Simulation summary

## Sc2GaAl2N5 [R3m]
r²SCAN+D3(BJ) results
ε_s: 34.0

## LuBiO3 [R-3]
r2SCAN results
ε_s: 28.1

## K2CaI4 [C2/m]
PBEsol results
ε_s: 7.1

## Cs2SrPb2Se4 [C2/m], -1% biaxial strain in the (001) plane
PBEsol results
remark: doubtful
ε_s: 12.2

## BeCdO2 [I-42d], at 6 GPa
r²SCAN+D3(BJ)-ATM results
ε_s: 11.0

## GaAl5PAs5 [P3m1], -1.2% biaxial strain in the (0001) plane
PBEsol results
ε_s: 11.8

## Zn6TiO8 [Fm-3m]
PBEsol results
ε_s: 30.2

## GaAl6BN8 [P-4m2]
PBEsol results
ε_s: 9.3

## PbZn4Te2Se3 [Cm]
r2SCAN results
ε_s: 11.6

## LiLa2C3O9F [P-6m2]
PBEsol results
ε_s: 22.0

## CO2 [I-4m2]
r2SCAN results
ε_s: 6.0
expt.: CO2 (Pa-3): static permittivity = 2.12 (polycrystal, 96% dense, time-domain reflectometry)

## Zr2N2O [I4/mmm]
PBEsol results
ε_s: 14.8

## SrGa2O4 [Fd-3m]
PBEsol results
ε_s: 12.7
expt.: SrGa2O4 (P21/c): static permittivity = 9.2 (ceramic, microwave frequency, sintered at 1275 C)

## KHIBr [P63mc]
PBEsol results
ε_s: 6.8

## Rb2LiRhBr6 [P-3m1], +3% uniaxial strain along [11-20]
r2SCAN results
ε_s: 8.0

## AgInGeSe4 [I-4]
r2SCAN results
ε_s: 10.6

## RbLa2TlSe4 [P-6m2], on the lattice of RbY2TlSe4
r2SCAN results
ε_s: 12.8

## Rb2AsOF5 [I4mm], +0.5% biaxial strain in the (110) plane
PBEsol results
ε_s: 5.8

## Sr3SeTe2 [C2/m]
PBEsol results
ε_s: 11.7

## InAl3As4 [Pmm2]
PBEsol results
remark: doubtful
ε_s: 12.8

## RbK3Zn2Se4 [Cm]
PBEsol results
ε_s: 8.8

## SrO3 [Aea2], at 10 GPa
r2SCAN results
ε_s: 9.0

## Hf2ZrS6 [Cm]
r2SCAN results
ε_s: 31.9

## YRhF6 [R-3]
PBEsol results
ε_s: 5.6